First-principles data

| Crystal | Space group | Case | Theory | Remark | Result | observed |
|---|---|---|---|---|---|---|
| Ba₃ZrTi₂O₉ | Pmm2, No. 25 | - | SevenNet-0 (machine-learned potential) | - | volume 14.2 Å³/atom | - |
| Ti₃VS₅Se₃ | P3m1, No. 156 | in the Mo₃VS₅Se₃ lattice | PBE+D3(BJ) | - | mean distance to the nearest neighbour 2.409 Å; mean distance from the Ti site to its 6 nearest neighbours 2.438 Å | - |
| B2 MgAg | Pm-3m | at 12 GPa | GGA-PBE | - | volume 16.2 Å³/atom | MgAg (Pm-3m) at ambient pressure: volume 18.16 Å³/atom (diffraction) |
| V₃Mn₃Sn₂ | P-6m2, No. 187 | +1.6% biaxial (0001) strain at constant perpendicular cell length | SCAN | doubtful | density of states within about 0.2 eV of the Fermi level 0.997 states/eV per atom; spin polarisation near the Fermi level 6.95 %; largest spin moment on one atom 2.529 μB | - |
| As₈S₉ | R-3m, No. 166 | - | PBE+D3(BJ) | - | calculated band gap 0.00 eV | - |
| Sr₂Ti₂P₂OF₂ | I4/mmm, No. 139 | - | SevenNet-0 (machine-learned potential) | without LO-TO splitting | highest zone-center phonon 438 cm-1 | - |
| CdSnO₃ | C2/m, No. 12 | biaxial ε∥ = +1%, (010) plane | DFT-LDA | - | volume 13.6 Å³/atom | - |
| body-centered tetragonal Sn | I4/mmm, No. 139 | biaxial ε∥ = +1.2%, (110) plane | r²SCAN | - | strain normal to the (110) plane -1.536 % | - |
| SnCd₃Se₂Te₂ | P4mm, No. 99 | biaxial ε∥ = +2%, (001) plane | rev-vdW-DF2 | - | volume 27.4 Å³/atom | - |
| ordered Cd₀.₇₅Zn₀.₂₅S | P-43m, No. 215 | under 6 GPa | DFT-LDA | without LO-TO splitting | highest zone-center phonon 343 cm-1 | - |
| NbCrCN | P3m1 | - | GGA-PBE | - | elastic constant C13 159.3 GPa; elastic constant C33 763.4 GPa; elastic constant C44 213.8 GPa; Poisson's ratio (Hill average) 0.235; longitudinal speed of sound in a polycrystal 8.978 km/s; transverse speed of sound in a polycrystal 5.281 km/s | - |
| ordered CdSe₀.₇₅S₀.₂₅ | P-43m, No. 215 | biaxial ε∥ = -0.5%, (001) plane | GGA-PBE | - | energy relative to the unstrained cell 0.241 meV/atom; mean in-plane stress, positive in tension -0.214 GPa | - |
| Al3As2Sb | P3m1 | on the lattice of Al3P2Sb | PET-MAD-S 1.6 (machine-learned potential) | - | shear modulus (Hill average) 34.50 GPa; Young's modulus (Hill average) 90.72 GPa; elastic constant C11 132.6 GPa; elastic constant C12 59.10 GPa; elastic constant C13 50.20 GPa; elastic constant C33 151.6 GPa | - |
| Mn | Im-3m, No. 229 | - | GGA-PBE | not the ground state | magnetic moment 0.87 μB/atom | - |
| NiAgCu2 | P2 | +1.5% biaxial strain in the (001) plane | SevenNet-0 (machine-learned potential) | - | volume 13.4 Å³/atom | - |
| TaN | P6₃/mmc, No. 194 | - | GGA-PBE | - | density of states within about 0.2 eV of the Fermi level 0.170 states/eV per atom; mean Fermi velocity 4.077 10⁵ m/s; Drude plasma energy (mean over directions) 2.791 eV; Drude plasma energy (in the basal plane) 2.485 eV; Drude plasma energy (along c) 3.318 eV; resistivity times mean free path, ρλ (mean over directions) 28.98 10⁻¹⁶ Ω m² | - |
| Ge₂BiAsTe₅ | P3m1, No. 156 | in the Ge₂SbAsTe₅ lattice | HSEsol | doubtful: the step to a band edge, which was taken from another method's bands, may not hold here | calculated band gap 0.50 eV | - |
| BiFe₂SbO₆ | Cm, No. 8 | biaxial ε∥ = +2%, (100) plane | GGA-PBE | - | magnetic moment 1.00 μB/atom | - |
| LuYAl2O6 | I-42m | - | GGA-PBEsol | - | density 6.951 g/cm³; mean distance to the nearest neighbour 1.953 Å; lattice constant a 5.173 Å; lattice constant c 7.388 Å; mean distance from the Lu site to its 12 nearest neighbours 2.607 Å | - |
| LiZrNbAg | Pmm2, No. 25 | biaxial ε∥ = +1%, (100) plane | r²SCAN | - | volume 18.3 Å³/atom | - |
| Y2PdInSn4 | P4/mmm | +3% uniaxial strain along [110] | PET-OMat-S (machine-learned potential) | - | energy relative to the unstrained cell 3.805 meV/atom; uniaxial stress, positive in tension 1.593 GPa | - |
| CdTi₂SiO₆ | P-3m1, No. 164 | - | GGA-PBEsol | - | density 4.871 g/cm³; mean distance to the nearest neighbour 1.956 Å; lattice constant a 3.262 Å; lattice constant c 12.29 Å; mean distance from the Ti site to its 5 nearest neighbours 1.939 Å | - |
| K2RuCl3Br3 | R3m | +2% biaxial strain in the (0001) plane | revPBE | - | density of states within about 0.2 eV of the Fermi level 0.662 states/eV per atom; spin polarisation near the Fermi level -99.99 %; largest spin moment on one atom 1.445 μB | - |
| ordered In₀.₅Al₀.₅Sb | R3m, No. 160 | +2.25% shear deformation between [1-100] and [0001] | r²SCAN | - | energy relative to the unstrained cell 1.203 meV/atom; shear stress 0.526 GPa | - |
| CsAlS₂ | Fd-3m, No. 227 | - | WC | - | volume 32.5 Å³/atom | - |
| TiNiSi | F-43m, No. 216 | - | GGA-PBE | without LO-TO splitting | highest zone-center phonon 328 cm-1 | - |
| PdNiSi2 | Pmc21 | - | GGA-PBEsol | - | density of states within about 0.2 eV of the Fermi level 0.260 states/eV per atom | - |
| ordered HgSe₀.₂₅Te₀.₇₅ | P-43m, No. 215 | ε = -3.6% along [111], all other strain components zero | GGA-PBE | doubtful | longest distance from Se to its first shell of neighbours 2.785 Å | - |
| NaInZr₂O₆ | P4/mmm, No. 123 | - | MACE-MPA-0 (machine-learned potential) | - | formation energy -2.47 eV/atom | - |
| WMoS4 | P-6m2 | - | GGA-PBE | - | calculated band gap 0.90 eV | WMoS4 (alloy, P63/mmc): band gap 1.4 eV (photoluminescence at ambient conditions) |
| Zn₄HfSiO₈ | I-4, No. 82 | - | MACE-MPA-0 (machine-learned potential) | - | formation energy -2.20 eV/atom | - |
| Ti₂MoCN₂ | Imm2, No. 44 | - | PET-MAD-S 1.6 (machine-learned potential) | without LO-TO splitting | highest zone-center phonon 666 cm-1 | - |